Computed values

We ran DFT-PBEsol on cubic ScCu4Cd (F-43m) ((110)-plane biaxial strain: -2.4%) and found that its average volume per atom is 13.6 Å³ per atom.
We ran DFT-HSE06 on Sc4S7O (Cm) and found that its electron effective mass m* is 0.63 m₀.
When GaAlN2 (P3m1) is calculated with DFT-r2SCAN, the average volume per atom is 10.9 Å³ per atom.
We ran rVV10 on trigonal SnGe2 (P-3m1) ((0001)-plane biaxial strain: -1%) and found that its average DOS within approximately ±0.2 eV of the Fermi level is 0.059 states/eV per atom.
When AgZn2AlO4 (I-42m) is calculated with DFT-PBEsol, the stiffness matrix element C33 is 144.6 GPa, the stiffness matrix element C44 is 30.34 GPa, the Poisson's ratio from the Hill-averaged bulk and shear moduli is 0.407, the polycrystalline P-wave velocity is 5.589 km s⁻¹, the transverse elastic wave velocity in the polycrystal is 2.216 km s⁻¹ and the Debye temperature Θ_D from the average sound velocity is 325.7 K.
We ran PET-OMat-S (machine-learned potential) on tetragonal In4GeS3 (I4/mmm) (under uniaxial strain of +2% in the [100] direction) and found that its average volume per atom is 23.1 Å³ per atom.
When α-VIr (Cmmm) (+2.4% uniaxial strain along [010]) is calculated with DFT-r2SCAN, the unit-cell edge length a is 5.683 Å, the lattice parameter b is 6.889 Å, the unit cell dimension c is 2.797 Å, the ρ is 14.75 g/cm3, the mean nearest-neighbour distance is 2.490 Å and the shortest Ir–neighbor distance in the first coordination shell is 2.651 Å. As measured, VIr (Cmmm) has a = 5.791, b = 6.756, c = 2.796 Å (diffraction, on the paper's own axes).
We ran HSEsol on CaMgNb2B8 (Immm) and found that its calculated energy gap is 0.00 eV.
When hydrogen bromide phase III (at p = 1 GPa) is calculated with DFT (LDA) (remark: without LO-TO splitting), the maximum zone-center phonon frequency (no LO-TO splitting) is 1672 cm⁻¹.
When rhombohedral ordered Cs0.5K0.5Br (R-3m) is calculated with HSE12 (remark: without LO-TO splitting), the maximum zone-center phonon frequency (no LO-TO splitting) is 112 cm⁻¹.
When cubic Co3PtN (Pm-3m) ((001)-plane biaxial strain: +2%) is calculated with DFT-PBEsol (remark: without LO-TO splitting), the maximum zone-center phonon frequency (no LO-TO splitting) is 645 cm⁻¹.
When trigonal Co2SiGe2 (P-3m1) is calculated with DFT-HSE06, the bulk elastic modulus is 180 GPa.
We ran PET-OMat-S (machine-learned potential) on monoclinic Zr4Fe2Pt2Bi3Sb (C2) (remark: without LO-TO splitting) and found that its maximum zone-center phonon frequency (no LO-TO splitting) is 233 cm⁻¹.
We ran DFT-PBEsol on monoclinic Sr6S5Se (C2/m) ((001)-plane biaxial strain: +1.5%) and found that its elastic strain energy is 3.402 meV atom⁻¹ and its mean in-plane stress σ_∥ (positive = tensile) is 1.319 GPa.
We ran DFT-PBEsol on cubic InRhPdZn (F-43m) (lattice fixed to that of CdRhPdZn) (remark: without LO-TO splitting) and found that its maximum zone-center phonon frequency (no LO-TO splitting) is 200 cm⁻¹.
We ran mBEEF on rhombohedral Lu3MoO6 (R-3) and found that its maximum atom-resolved spin moment is 2.499 Bohr magnetons.
We ran DFT-PBEsol on Ga2NAs (P3m1) (remark: doubtful) and found that its bare c-axis plasma frequency ω_p,c is 1.942 eV and its ρ × λ parallel to the c axis is 77.43 10⁻¹⁶ Ω m².
We ran MGGAC on PdTeO4 (C2/c) and found that its electron effective mass m* is 1.59 m₀.
When La2CuAl3 (P3m1) is calculated with DFT-HSE06, the average volume per atom is 24.0 Å³ per atom.
We ran DFT-HSE06 on rhombohedral TaIrRhAl (R3m) and found that its calculated energy gap is 0.00 eV.
We ran rVV10 on Ti2HgCl4 (C2/m) (at 0.5 GPa) and found that its lowest optical-branch frequency at the BZ center (negative for an imaginary mode) is 11.25 cm⁻¹.
When tetragonal SrLa2Au (P4mm) is calculated with DFT-r2SCAN, the average volume per atom is 34.5 Å³ per atom.
We ran DFT-PBEsol on KNaSe (P4/nmm) and found that its electron effective mass m* is 0.24 m₀.
When tetragonal FePt2Ni (P4/mmm) (under uniaxial strain of -1.5% in the [001] direction) is calculated with DFT-PBEsol, the total magnetic moment per atom is 1.17 μ_B/atom.